Calculated properties

At the PBE+D3(BJ) level, a sheet of VS2 (P-3m1) (2 layers) shows a cleaving energy of 0.7 J m-2. According to PBE, a neutral O vacancy defect (Vac_O) (next to 4 Ga) in ScInGa2O6 (P3m1, trigonal) (30-atom supercell, elemental reference states) (remark: doubtful: it includes the strain energy of another functional's geometry) has a defect formation enthalpy ΔH_f of 4.4 eV. According to HSE06, an isolated sheet of graphite (carbon) (P6_3/mmc, hexagonal) (1 ML) (remark: doubtful) has an E_vac − E_F of 4.3 eV. In experiments on C (graphene, P63/mmc), the work function is 4.31 eV (monolayer, film, 300 K, scanning Kelvin probe microscopy with gold-calibrated tip). According to PBE, TiSiO4 (Pmn21) has a lattice constant a of 2.835 angstrom, a lattice constant b of 8.992 angstrom, a unit-cell edge length c of 4.429 angstrom, a calculated density of 4.117 g/cm³, an average nearest-neighbor distance of 1.842 angstrom and a minimum nearest-neighbour distance of 1.804 angstrom. At the r2SCAN level, substitutional Ti on the In site (Ti_In) in KInTe2 (I4/mcm, tetragonal) (1 of 8 replaced) (remark: doubtful: it includes the strain energy of another functional's geometry) shows an energy of substitution of -0.2 eV. According to PBE, the (11-20) ordered Ge0.5Sn0.5C surface (R3m, rhombohedral) (6.8 Å thick) has a DOS near E_F (about ±0.2 eV) of 0.188 states/eV per atom. At the SevenNet-0 (machine-learned potential) level, a neutral Ti vacancy (next to 4 C and 2 N) in Ti4CN3 (P4/mmm) (32-atom cell, from the pure elements) shows a defect formation enthalpy ΔH_f of 5.5 eV. At the PBE+rVV10L level, the (110) ordered W0.5Mo0.5 surface (Cmme, orthorhombic) (5.1 Å thick) shows an E_vac − E_F of 4.3 eV. According to PBE, the (11-20) FeNi surface (R-3m, rhombohedral) (5.0 Å thick) has an average nearest-neighbor distance of 2.430 angstrom, a film thickness t from the outermost nuclear positions of 3.688 angstrom and a minimum nearest-neighbour distance of 2.406 angstrom. At the PBEsol level, Pb substituting for Al in LaAlO3 (I4/mcm) (1 in 8) shows a lattice constant a of 5.434 angstrom, a unit-cell edge length c of 7.772 angstrom, a mean dopant–neighbour distance over the 6 closest atoms of 2.182 angstrom and a change in average atomic volume of 6.035 %. At the r2SCAN level, substitutional Bi on the W site (Bi_W) in TaWMoN3 (R3, rhombohedral) (+0.75% biaxial strain in the (0001) plane, 1/4 doping) shows a DOS near E_F (about ±0.4 eV) of 0.417 states/eV per atom. At the PBEsol level, a neutral Hf-on-Ti antisite defect (Hf_Ti) (site 3 of 4) in Hf3TaTi4Si8 (Pm, monoclinic) (32-atom supercell, elemental reference states) shows a defect formation enthalpy ΔH_f of -0.1 eV. According to mBJ, ordered ZnS0.25Se0.25Te0.5 (P3m1, trigonal) has a calculated largest E_g near the Fermi energy of 1.784 eV and a calculated HOMO-LUMO energy gap ΔE_HL of 1.784 eV. According to PBE, the (11-20) TiTaC2 surface (R-3m, rhombohedral) (6.2 Å thick) has an E_vac − E_F of 4.1 eV. According to PBEsol, the (100) surface of TaV (Cmmm) (8.0 Å film) (remark: doubtful: it includes the strain energy of another functional's geometry) has a specific surface energy of 2.6 J m-2. According to PBE, the (010) CdHg2Zn3Se6 surface (Cm, monoclinic) (12.7 Å thick) has an average nearest-neighbor distance of 2.504 angstrom, a film thickness t from the outermost nuclear positions of 11.27 angstrom and a minimum nearest-neighbour distance of 2.423 angstrom. According to PBE, substitutional In on the Si site (In_Si) (site 1 of 2) in TaSiC2 (P3m1, trigonal) (1 of 8 replaced) has a DOS near E_F (about ±0.4 eV) of 0.204 states/eV per atom. According to PBE, the (11-20) wurtzite aluminium arsenide surface (P6_3mc, hexagonal) (4.0 Å thick) has an electron affinity χ of 3.7 eV. In the lab, AlAs (F-43m) shows an electron affinity of 3.5 eV (approximate value). According to PBE+D3(BJ), the (100) Mg3SSeTe surface (Imm2, orthorhombic) (10.7 Å thick) (remark: doubtful: it includes the strain energy of another functional's geometry) has a specific surface energy of 0.6 J m-2. At the WC level, the (100) t-hafnium(IV) oxide surface (7.2 Å thick) shows an electron affinity χ of 2.1 eV. In experiments on HfO2 (phase not stated), the electron affinity is 2.5 eV. According to AM05, Ta3Mo (P4/mmm, tetragonal) has a DOS near E_F (about ±0.4 eV) of 1.010 states/eV per atom. At the PET-OMat-S (machine-learned potential) level, a neutral In vacancy defect (Vac_In) (site 2 of 2) in ordered In0.5Ga0.25Al0.25Sb (P3m1, trigonal) (32-atom supercell, elemental reference states) shows a defect formation enthalpy ΔH_f of 2.0 eV. According to PBE+D3(BJ), an isolated sheet of WSSe (P-3m1, trigonal) (1 ML) (remark: doubtful) has a valence band maximum below the vacuum level of 5.7 eV. At the TPSS level, the (100) Sn3Se2Te surface (Immm, orthorhombic) (8.7 Å thick) (remark: doubtful: it includes the strain energy of another functional's geometry) shows a specific surface energy of 0.2 J m-2. At the PBE level, substitutional Zn on the In site (Zn_In) in AuInGa (F-43m, cubic) (1 of 8 replaced) (remark: doubtful) shows a DOS near E_F (about ±0.4 eV) of 0.305 states/eV per atom. According to PET-MAD-S 1.6 (machine-learned potential), LuYOsAg (F-43m, cubic) has a formation energy per atom of -0.3 eV atom⁻¹. According to PBEsol, SrCaMg2O8 (P-1) has a hole effective mass m_h* harmonically averaged over directions of 1.351 m_0, a Voigt–Reuss–Hill shear modulus of 37.94 GPa, a VRH Young's modulus of 101.9 GPa, a frequency of the highest optical mode at Γ in the computed cell of 911.5 cm⁻¹, a ΔE_mix vs. P21/c CaMgO4 and P21/c SrMgO4 of 3.254 meV atom⁻¹ and a Hill-averaged Poisson ratio of 0.343. According to HSE06, the (010) titanium(IV) oxide surface (Pnma, orthorhombic) (7.4 Å thick) has an electron affinity χ of 3.8 eV. As measured, TiO2 (rutile, P42/mnm) has an electron affinity of 3.9 eV (approximate). According to PBEsol, the (11-20) PbSnSSe surface (R3m, rhombohedral) (4.2 Å thick) has an electron affinity χ of 3.4 eV. At the LDA level, the (11-20) surface of HgZn2Te3 (P3m1) (8.8 Å film) shows a calculated band-gap energy of 1.2 eV. At the r2SCAN level, the (11-20) ordered Al2P0.5Sb0.5Bi surface (P3m1, trigonal) (10.8 Å thick) (remark: doubtful: it includes the strain energy of another functional's geometry) shows a specific surface energy of 0.4 J m-2. At the r2SCAN level, ordered KAl0.5In0.5Te2 (I-42m, tetragonal) shows a calculated band-gap energy of 1.7 eV.